First-principles data

[r2SCAN meta-GGA] tetragonal H4 Mg1 Ti1 (space group P4/mmm): cell volume per atom = 8.0 A^3/atom
[r²SCAN+rVV10] trigonal Al1 H1 Se1 (space group P3m1): cell volume per atom = 21.2 A^3/atom
[r2SCAN meta-GGA] Co3Cu2Be2Al2 (space group I4mm): cell volume per atom = 10.3 A^3/atom
[r2SCAN meta-GGA] tetragonal Li1 Na2 S4 Sb1 (space group I-42m): cell volume per atom = 21.8 A^3/atom
[r2SCAN meta-GGA] cubic Mg3 Rh5 (space group Im-3m): cell volume per atom = 14.5 A^3/atom
[r2SCAN meta-GGA] rhombohedral PbBrCl (lead bromochloride) (space group R-3m): cell volume per atom = 31.2 A^3/atom
[DFT (PBEsol)] LiRh2Sn (space group Fm-3m): cell volume per atom = 14.3 A^3/atom
[DFT (PBEsol)] LiPdH (space group P4/mmm): cell volume per atom = 9.9 A^3/atom
[r2SCAN meta-GGA] orthorhombic Ir2 Mg1 O6 Pt1 (space group Cmmm): cell volume per atom = 11.2 A^3/atom
[DFT (PBEsol)] orthorhombic Ba1 Nb1 O6 Ta1 (space group Pmc21): cell volume per atom = 13.7 A^3/atom
[r2SCAN meta-GGA] rhombohedral Ca2 Cl6 Li1 Na1 (space group R3): cell volume per atom = 24.8 A^3/atom
[r2SCAN meta-GGA] monoclinic CaAl2O4 (monocalcium aluminate) (space group C2): cell volume per atom = 12.9 A^3/atom; vs experimental value: CaAl2O4 (P21/c): volume 12.73 Å³/atom (diffraction)
[r2SCAN meta-GGA] hexagonal Pt1 Sr1 (space group P63/mmc): cell volume per atom = 27.5 A^3/atom
[r2SCAN meta-GGA] orthorhombic C1 Y1 Zn3 (space group Cmcm): cell volume per atom = 15.6 A^3/atom
[r²SCAN+D4] monoclinic Mo1 O6 W1 (space group P21/m): cell volume per atom = 13.7 A^3/atom
[r2SCAN meta-GGA] monoclinic O8 P2 Si1 Sr1 (space group C2/m): cell volume per atom = 11.7 A^3/atom
[r2SCAN meta-GGA] orthorhombic P1 Re1 W1 (space group Pnma): cell volume per atom = 14.0 A^3/atom
[r²SCAN+rVV10] trigonal Pd1 S2 Ti1 (space group P3m1): cell volume per atom = 17.4 A^3/atom
[r²SCAN+rVV10] orthorhombic Ag1 Au1 S1 (space group Cmme): cell volume per atom = 22.4 A^3/atom
[r2SCAN meta-GGA] orthorhombic Au1 O4 Pd1 Rb3 (space group Cmcm): cell volume per atom = 19.8 A^3/atom
[r2SCAN meta-GGA] orthorhombic Li1 Zn2 (space group Cmmm): cell volume per atom = 14.0 A^3/atom
[DFT (PBEsol)] hexagonal Pb3 Po1 Zr5 (space group P63/mcm): cell volume per atom = 23.0 A^3/atom
[r2SCAN meta-GGA] cubic Rh1 Sc2 Tc1 (space group Fm-3m): cell volume per atom = 16.6 A^3/atom
[r2SCAN meta-GGA] orthorhombic B6 Mg2 Rh1 (space group Cmmm): cell volume per atom = 9.4 A^3/atom